r2SCAN+D3(BJ) predicts that Na₄Mg₂Zn₂SbAs₃ [No. 42] (remark: doubtful: it includes the strain energy of another functional's geometry) has a ΔE_f of -0.5 eV atom⁻¹. DFT (PBEsol) gives Sc₂TiN₃ [No. 139] an elastic stiffness constant C33 of 500.1 GPa, an elastic stiffness constant C44 of 180.8 GPa, a Poisson's ratio (Hill) of 0.191, a polycrystalline longitudinal sound velocity of 10.07 km/s, a transverse sound velocity v_t of the polycrystalline aggregate of 6.223 km/s and a Debye temperature from elastic wave velocities of 935.1 K. SevenNet-0 (machine-learned potential) predicts that HfPdZn2 [P4/mmm] has a ΔE_f of -0.4 eV atom⁻¹. DFT (PBEsol) predicts that RuIr₃O₈ [No. 148] has a lowest zone-center optical phonon frequency (negative if imaginary) of 190.7 cm^-1, an ab-plane electron-phonon resistivity at 300 K of 20.21 μΩ·cm, a phonon-induced electrical resistivity in the c direction at 300 K of 25.77 μΩ·cm, a dimensionless electron–phonon coupling λ_el-ph of 0.322 and an electron mean free path (EMFP) at 300 K of 5.270 nm. r2SCAN meta-GGA predicts that černýite (Cu₂CdSnS₄) (at 1.5 GPa) has an atomic volume of 21 Å³/atom. SOGGA gives K2NiF4-type Ca₂SiO₄ (+1% biaxial strain in the (100) plane) an atomic volume of 11 Å³/atom. In experiments on unstrained Ca2SiO4 (P21/c), the volume is 12.32 Å³/atom (diffraction). DFT (PBEsol) predicts that BeCdZn₂Te₄ [No. 160] has a directionally averaged hole effective mass (harmonic mean) of 0.256 m_e, a shear modulus (VRH average) of 22.27 GPa, an aggregate Young's modulus Y (VRH) of 58.03 GPa, an elastic stiffness constant C11 of 80.04 GPa and an elastic stiffness constant C12 of 32.09 GPa. HISS gives Ba₄PdPt₃Te₄ [No. 5] a ΔE_mix vs. I41md BaPdTe and I41md BaPtTe of 0.500 meV/atom. WC predicts that NiRu [No. 221] (on the lattice of NiMn) has a net magnetic moment μ of 0.0 μ_B/atom. rVV10 gives Li₂HfCl₆ [No. 162] (on the lattice of Li2HfBr6) a theoretical lowest direct bandgap of 4.027 eV. DFT (PBEsol) gives CaP₄ [No. 14] a Debye temperature from elastic wave velocities of 357.2 K. PBEsol+D3 gives zinc blende CdTe [No. 216] (+1.6% uniaxial strain along [110]) a theoretical bandgap of 0.8 eV. Experiment gives unstrained CdTe (F-43m) a band gap of 1.4 eV (298 K, direct). DFT-LDA predicts that Y₂Ru₂GeSi [No. 99] (at 4 GPa) has an atomic volume of 18 Å³/atom. HSE06 hybrid DFT predicts that Rh₄As₄Se₃S [No. 8] has a ΔE_f of -0.8 eV atom⁻¹. HSE06 hybrid DFT gives Cd2ZnHgTe4 [Pm] a highest zone-center phonon frequency of the computed cell of 166.5 cm^-1 and a ΔE_mix vs. Pmc21 CdHgTe₂ and Pmc21 CdZnTe₂ of 5.083 meV/atom. rVV10 predicts that TiSnSe₄ [No. 164] has a ΔE_f of -0.7 eV atom⁻¹.